Simulation summary

BaFe4O7 (P63/m) / DFT-HSE06 (remark: not the ground state) / lattice constant a: 5.190 Å / lattice constant c: 13.83 Å / density: 4.865 g/cm³ / mean distance to the nearest neighbour: 1.981 Å / shortest distance from Fe to its first shell of neighbours: 1.870 Å / longest distance from Fe to its first shell of neighbours: 2.069 Å [lab value: a = 5.16, c = 13.811 Å (diffraction)]
CoNb2 (I4/mcm) / DFT-r2SCAN / lattice constant a: 6.075 Å / lattice constant c: 4.997 Å / density: 8.815 g/cm³ / mean distance to the nearest neighbour: 2.568 Å
Cr2Co3Sn2 (R3m), -1% biaxial strain in the (0001) plane / DFT-PBEsol / lattice constant a: 4.085 Å / lattice constant c: 20.05 Å / density: 8.912 g/cm³ / mean distance to the nearest neighbour: 2.475 Å / shortest distance from Cr to its first shell of neighbours: 2.440 Å / longest distance from Cr to its first shell of neighbours: 2.833 Å
AgIn4Ni (P4/mmm), +0.5% biaxial strain in the (001) plane / DFT-r2SCAN / lattice constant a: 3.133 Å / lattice constant c: 12.67 Å / density: 8.359 g/cm³ / mean distance to the nearest neighbour: 2.894 Å / shortest distance from Ag to its first shell of neighbours: 3.058 Å / longest distance from Ag to its first shell of neighbours: 3.133 Å
Cl4Ge (I-42m), at 6 GPa / HSE06+D3 / lattice constant a: 4.803 Å / lattice constant c: 9.578 Å / density: 3.223 g/cm³ / mean distance to the nearest neighbour: 2.093 Å / mean distance from the Cl site to its first shell of neighbours: 2.093 Å
Ti5RuFe4 (P4/mmm) / DFT-r2SCAN / lattice constant a: 2.970 Å / lattice constant c: 14.82 Å / density: 7.161 g/cm³ / mean distance to the nearest neighbour: 2.564 Å / shortest distance from Ru to its first shell of neighbours: 2.616 Å / longest distance from Ru to its first shell of neighbours: 2.616 Å
Ca2BiNbO6 (C2/m), -3% uniaxial strain along [010] / DFT-HSE06 / lattice constant a: 9.900 Å / lattice constant b: 5.674 Å / lattice constant c: 5.814 Å / density: 5.808 g/cm³ / mean distance to the nearest neighbour: 2.086 Å / shortest distance from Ca to its first shell of neighbours: 2.354 Å
GeSeU (I4/mmm) / DFT-PBEsol / lattice constant a: 3.907 Å / lattice constant c: 16.05 Å / density: 10.57 g/cm³ / mean distance to the nearest neighbour: 2.818 Å / shortest distance from Se to its first shell of neighbours: 2.846 Å / longest distance from Se to its first shell of neighbours: 2.909 Å [lab value: a = 3.933, c = 16.966 Å (UGeTe type, X-ray powder diffraction); GeSeU (phase not stated): density = 9.86 g/cm³ (tetragonal, calculated from lattice parameters)]